Simulation summary

[r2SCAN] Al1 Ta4 W5 (P4/mmm), -1% equibiaxial strain in (001): cell volume per atom = 16.4 Å^3/atom
[LDA] S1 Se3 Te2 Zr3 (P3m1): cell volume per atom = 24.6 Å^3/atom
[r2SCAN] MgPt2Al (I4/mmm): cell volume per atom = 14.8 Å^3/atom
[MS0] CsICl2 (R-3m): cell volume per atom = 37.4 Å^3/atom; vs observed: volume = 35.27 Å³/atom (diffraction)
[SOGGA] Al1 Sc2 Zr1 (P4/mmm): cell volume per atom = 20.9 Å^3/atom
[optPBE-vdW] Au1 Ba1 Ge2 Pt1 (I-4m2): cell volume per atom = 23.3 Å^3/atom
[r2SCAN] Mg1 Pb1 S1 Se1 (I41md): cell volume per atom = 24.0 Å^3/atom
[PET-MAD-S 1.6 (machine-learned potential)] ZrO2 (P42/nmc): cell volume per atom = 11.3 Å^3/atom; vs observed: volume = 11.13 Å³/atom (diffraction)
[PET-OMat-S (machine-learned potential)] Bi1 Co4 In4 Sb3 (P-43m): cell volume per atom = 20.4 Å^3/atom
[r2SCAN] Al1 Zr1 (P-3m1): cell volume per atom = 20.4 Å^3/atom
[optB86b-vdW] KLiZnTe2 (P3m1): cell volume per atom = 29.2 Å^3/atom
[LDA] Ca2 Mg1 N2 (C2/m), +1% equibiaxial strain in (001): cell volume per atom = 16.9 Å^3/atom
[TM] Ni1 Ru2 (P-3m1): cell volume per atom = 12.7 Å^3/atom
[HSE06] Fe1 Pt5 (Cmmm): cell volume per atom = 14.9 Å^3/atom
[PBEsol] F6 Sn1 Sr1 (R-3m): cell volume per atom = 13.7 Å^3/atom
[PET-OMat-S (machine-learned potential)] Al2PAs (R-3m), +1.6% biaxial strain in the (0001) plane: cell volume per atom = 17.8 Å^3/atom
[LAK] cubic BAs (F-43m): cell volume per atom = 14.1 Å^3/atom; vs observed: volume = 13.63 Å³/atom (diffraction)
[MACE-MPA-0 (machine-learned potential)] Al1 Ga1 Mn1 Ti1 (I4/mmm): cell volume per atom = 14.8 Å^3/atom
[MS2] Ga1 Rh2 Zn1 (Fm-3m): cell volume per atom = 13.3 Å^3/atom
[PBEsol] Au1 Ge1 Te4 (C2/m), -1.2% equibiaxial strain in (010): cell volume per atom = 25.6 Å^3/atom
[r²SCAN+D3(BJ)] high-pressure δ-V2O5: cell volume per atom = 10.1 Å^3/atom; vs observed: V2O5 (Pmmn): volume = 12.91 Å³/atom (diffraction)
[r²SCAN+D3(BJ)-ATM+SOC] Nb1 S6 Ta2 (Cm): cell volume per atom = 19.7 Å^3/atom
[SevenNet-0 (machine-learned potential)] C1 Ge2 Si2 Sn1 (P3m1): cell volume per atom = 19.8 Å^3/atom
[HSE06] BaGe2O3 (Imma): cell volume per atom = 18.7 Å^3/atom
[HSE12s] Ga1 Sn1 Ti4 (C2/m): cell volume per atom = 17.0 Å^3/atom
[HSE06] Pt1 Y2 Zn1 (Amm2): cell volume per atom = 22.9 Å^3/atom
[OFR2] Mg3MoO6 (R3): cell volume per atom = 10.4 Å^3/atom
[r2SCAN] Hf2 Mg1 O5 (Cmcm): cell volume per atom = 13.2 Å^3/atom
[r2SCAN] Se3 Te1 Zn4 (R3m): cell volume per atom = 24.2 Å^3/atom
[r2SCAN] K1 Na2 Sb1 (Fm-3m): cell volume per atom = 29.0 Å^3/atom
[optB86b-vdW] Rh2AgZn3 (Cmmm): cell volume per atom = 14.0 Å^3/atom
[r2SCAN] Al4 As3 B1 Bi2 (R3m): cell volume per atom = 24.6 Å^3/atom